DFT results

Crystal & Symmetry & Method & Remark & Result & observed \\
\hline
HP-bismuth trioxide & No. 159 & r2SCAN meta-GGA & - & cell volume per atom 16 Å^3/atom & Bi2O3 (P-421c): volume = 16.91 Å³/atom (diffraction) \\
4H-SiC crystal grown in hydrogen (10^−1 bar, 2000 °C, anion share 1) with Al incorporated at 10^20.2 cm⁻³ and then heat-treated at 1200 °C & - & VASP (PBEsol) & hydrogen from H2 or its compound with the anion, whichever gives it the lower chemical potential & log₁₀(p/cm⁻³) 19.77; log10 of the compensating charge density in e/cm³ 16.11; common logarithm of the solubility per cubic centimeter 20.53; dopant chemical potential relative to saturation -0.329 eV & - \\
GaAs, doped with 10^18.94 cm⁻³ Zn, grown at 600 °C with anion share 0.55 & - & our DFT code (r2SCAN) & an upper limit & log10 of the compensating charge density in e/cm³ 12 & - \\
monoclinic TiSe$_3$ (titanium triselenide) & No. 11 & vdW-DF-cx & - & magnetization M 0.0 μ_B/atom & - \\
TiN on 1.8 nm HfO2 and 0.7 nm SiO2, oxygen plane with 2 N & - & our DFT code (LDA) & - & V$_{th}$ 0.0308 V; log₁₀ J$_g$ -2.73 A/cm²; channel carrier density n$_s$ 10.6 10¹²/cm²; effective metal work function 4.24 eV; ideal work of separation 6.32 J/m2 & - \\
monoclinic Mg$_2$P$_3$Cl & No. 15 & r2SCAN meta-GGA & - & magnetization M 0.0 μ_B/atom & - \\
monoclinic Y2O3 & C2/m & HSE06 hybrid DFT & - & calculated E$_g$ 5.6 eV & Y2O3 (cubic, Ia-3): band gap = 5.6 eV \\
ZnS with 15% ZnSe, doped with 10^16.4 cm⁻³ Na, grown at 1000 °C with anion share 1 and 10^−1 bar of hydrogen, annealed at 500 °C & - & our DFT code (r2SCAN) & hydrogen from H2 or its compound with the anion, whichever gives it the lower chemical potential & log₁₀(p/cm⁻³) 17.09; dopant chemical potential relative to saturation -0.663 eV & - \\